Simulation summary

Crystal	Symmetry	System	Functional	Remark	Result	observed
NaMgTeI	P3m1	-	DFT-HSE06	doubtful	hole effective mass mh* harmonically averaged over directions 0.475 m₀	-
TaCo2B2	I4/mmm	-	AM05	-	volume per atom 9.4 Å^3/atom	-
Zr2Ge	No. 140	-	BEEF-vdW	-	electronic DOS in a window of about ±0.2 eV centered on the Fermi energy 0.506 states/eV per atom; Voigt–Reuss–Hill shear modulus 85.19 GPa; polycrystalline Young's modulus (Hill) 207.0 GPa; C11 219.3 GPa; C12 69.93 GPa; C13 71.22 GPa	-
Mg2CdO3	P-3m1	+0.8% biaxial strain in the (10-10) plane	mBEEF	-	calculated direct band gap 2.738 eV	-
GaAl3SbAs3	Pmm2	-	DFT-r2SCAN	-	volume per atom 24.3 Å^3/atom	-
RbNaTiO3	No. 63	-	MACE-MPA-0 (machine-learned potential)	-	volume per atom 15.5 Å^3/atom	-
RuCoAl	No. 63	+1.6% biaxial strain in the (001) plane, other dimensions held	DFT-r2SCAN	-	electronic DOS in a window of about ±0.2 eV centered on the Fermi energy 0.628 states/eV per atom; DOS spin polarization near EF -46.64 %; largest atomic spin magnetic moment 2.144 μ_B; strain energy 8.557 meV per atom; mean biaxial stress (tension positive) 6.426 GPa	-
Nb5WC3	No. 156	-	r2SCAN+SOC	doubtful	electronic DOS in a window of about ±0.2 eV centered on the Fermi energy 0.363 states/eV per atom	-
TaV2Si6	No. 21	-	DFT-PBEsol	-	intrinsic resistivity at 300 K 42.4 μΩ·cm	-
Hf2NbRh6Zn3	No. 71	-	DFT-r2SCAN	-	volume per atom 14.9 Å^3/atom	-
YRh2Zn3	No. 191	-	DFT-r2SCAN	-	ρ0λ along c 8.782 10⁻¹⁶ Ω m²	-
Mg2Al2Se5	No. 164	-	PBEsol+D3(BJ)	without LO-TO splitting	top zone-centre optical mode 480 cm⁻¹	-
MgScAgNi	No. 216	on the lattice of MgScPdNi	PET-OMat-S (machine-learned potential)	without LO-TO splitting	top zone-centre optical mode 282 cm⁻¹	-
BaHgSe2	No. 38	+2% uniaxial strain along [100], other dimensions held	DFT-r2SCAN	-	calculated direct band gap 1.562 eV	unstrained BaHgSe2 (Pmc21): band gap = 1.56 eV (optical diffuse reflectance spectroscopy)
L12 HfIr3	-	-	DFT (LDA)	-	lowest Γ-point phonon frequency excluding acoustic modes (imaginary reported as negative) 136.0 cm⁻¹	-
BaPdSnSi2	No. 107	-	DFT-PBEsol	-	formation enthalpy -0.57 eV atom⁻¹	-